crystal & symmetry & case & method & result & lab value \\
\hline
Ag₂InAu & P4/mmm, #123 & - & r2SCAN meta-GGA & theoretical band gap 0.00 eV & - \\
hcp elemental cadmium & P6₃/mmc, #194 & - & DFT (PBE) & density of states within about 0.2 eV of the Fermi level 0.319 states/eV per atom; mean Fermi velocity 11.41 10⁵ m/s & - \\
Ti₂VCN₂ & I4mm, #107 & - & DFT (PBEsol) & density of states within about 0.2 eV of the Fermi level 0.436 states/eV per atom; shear modulus (Hill average) 204.7 GPa; Young's modulus (Hill average) 500.5 GPa; elastic constant C11 562.0 GPa; elastic constant C12 225.6 GPa; elastic constant C13 124.8 GPa & - \\
rutile tin(IV) oxide & - & (001)-plane biaxial strain: +2.25% & DFT (PBE) & hole mass (harmonic mean over directions) 1.506 m_e; energy relative to the unstrained cell 9.780 meV/atom; mean in-plane stress, positive in tension 5.550 GPa & - \\
B32 LiZn & - & - & r2SCAN meta-GGA & resistivity at 300 K 7.3 μΩ cm & - \\
rock-salt rubidium fluoride & Fm3̄m, #225 & at a pressure of 3 GPa & rSCAN & hole mass (harmonic mean over directions) 2.345 m_e & - \\
antifluorite dirubidium sulfide & - & +0.75% strain applied along the [001] axis & DFT (PBEsol) & shear modulus (Hill average) 8.07 GPa; Young's modulus (Hill average) 21.06 GPa; energy relative to the unstrained cell 0.017 meV/atom; uniaxial stress, positive in tension 0.194 GPa; Poisson's ratio (Hill average) 0.306 & - \\
tetragonal germanium(IV) oxide & - & (001)-plane biaxial strain: -0.5% & rigid-ion Morse (force field) & volume 9.3 Å³ per atom & unstrained GeO2 (P42/mnm): volume = 9.21 Å³/atom (diffraction) \\